DFT results

We ran DFT (PBEsol) on Tm₂HfSb₆ [P6̄2m] and found that its formation energy is -0.49 eV/atom.

When V8GaSi7As8 [P-4m2] is calculated with DFT (r2SCAN), the density is 6.14 g/cm³, the energy above competing phases is 65 meV/atom, the cohesive energy is 4.42 eV/atom and the states at Fermi level is 0.29 per eV per atom.

When BaBi₂O₄ [C2/c] is calculated with r2SCAN+U, the formation energy is -1.89 eV/atom.

When Al₂HfS₄ [P6₃/mmc] is calculated with r2SCAN+D4, the net magnetic moment is 0.00 μB/atom.

We ran DFT (r2SCAN) on the (302) surface plane of SrMgO₂ [Pnma] and found that its surface energy is 1.16 J/m2.

We ran r2SCAN+U+rVV10 on LiCa₂Mg₁₂Ni₄AlO₂₀ [Cm] and found that its net magnetic moment is 0.00 μB/atom.

We ran hybrid DFT (HSE06) on CrSi₂N₄ [R3m] and found that its calculated band gap is 1.60 eV.

We ran DFT (r2SCAN) on the (112) surface plane of LuRhO₃ perovskite (on: cation) (remark: with the H2O split) and found that its adsorption energy of H2O on a metal or metalloid ion is -2.77 eV and its adsorption energy of H2O on a metal or metalloid ion less that of NH3 is -0.71 eV.

When the (10-10) surface of LaAl3C3 [P63mc] is calculated with DFT (r2SCAN), the surface energy is 1.31 J/m2.

When antimony selenobromide [P3̄m1] is calculated with r2SCAN+D4, the calculated least direct gap is 0.91 eV.

When La₂MgO₄ [I4/mmm] (ion: O, by: vacancy, directions: 1) is calculated with r2SCAN (on a learned potential's structures, which DFT didn't relax again where its forces were small, with any size correction from that potential's own relaxations) (remark: here with no correction for the supercell's size), the migration barrier for O by vacancies along the easiest path is 0.25 eV.

When GaSe₂ [P1̄] is calculated with r2SCAN+rVV10, the bulk modulus is 23 GPa.

We ran r2SCAN+U+rVV10 on TiVO₄ [C2/m] (remark: the magnetic order is undecided) and found that its net magnetic moment is 0.17 μB/atom.

We ran DFT (r2SCAN) on the (11-1) surface of Na2GeO3 [Cc] and found that its surface energy is 0.80 J/m2.

We ran an estimate of Ce³⁺'s light (PBEsol ΔSCF and a learned potential's force constants) on CaLu₂O₄ [Pnma] and found that its estimated Stokes shift of Ce³⁺ is 0.44 eV and its estimated width of each of Ce³⁺'s two emission bands at 300 K is 262 meV.

When CoSn [P6/mmm] is calculated with DFT (r2SCAN) (remark: another defect is cheaper), the energy of the cheapest swap of two unlike atoms is 3.48 eV.